Computed values

triclinic As7In32P24Tc (space group P1, triclinic) by HSE06 → calculated band gap Eg 1.32 eV
rhombohedral Cl4Cs6O (space group R-3c, rhombohedral) by HSE06 → calculated band gap Eg 3.25 eV
monoclinic BiScO4 (bismuth scandium oxide) (space group P2/c, monoclinic) by HSE06 → calculated band gap Eg 2.58 eV
trigonal InS3Si (space group P-31m, trigonal) by r²SCAN → calculated band gap Eg 1.75 eV
α-nickel sulphide by HSE06 → calculated band gap Eg 2.16 eV [measured: band gap = 0.15 eV (hexagonal NiAs-type, low-temperature phase, single crystal, optical reflectivity)]
Sr12Co10O27 (space group P1) by HSE06 → calculated band gap Eg 1.91 eV
ilmenite-type manganese metastannate by r²SCANh → calculated band gap Eg 2.14 eV
cubic Hf7TiSn8F48 (hafnium titanium tin fluoride) (space group Fm-3m, cubic) by r²SCAN0 → calculated band gap Eg 5.25 eV
orthorhombic chromium(IV) oxide (space group Pnma, orthorhombic) by r²SCAN+U → calculated band gap Eg 0.00 eV
orthorhombic SbSe3Y (space group Pnma, orthorhombic) by DD-RSH-CAM with spin-orbit coupling → calculated band gap Eg 1.43 eV
rhombohedral Pd3Se2 (palladium selenide) (space group R32, rhombohedral) by r²SCAN → calculated band gap Eg 0.00 eV
monoclinic BiCaLaO6Sr (space group Pc, monoclinic) by HSE06 → calculated band gap Eg 3.76 eV
In6ReO12 (space group R-3) by HSE06 → calculated band gap Eg 1.27 eV
orthorhombic BiCd2VO6 (bismuth cadmium vanadium oxide) (space group Cmc21, orthorhombic) by G0W0 with spin-orbit coupling → calculated band gap Eg 3.88 eV [measured: band gap = 2.78 eV (powder, 295 K, diffuse reflectance)]
hexagonal BaO12SeSi3Sm4 (space group P63, hexagonal) by HSE06 (remark: 4f levels left out) → calculated band gap Eg 3.60 eV
hexagonal CaIn2 intermetallic (space group P63/mmc, hexagonal) by r²SCAN+rVV10 → calculated band gap Eg 0.00 eV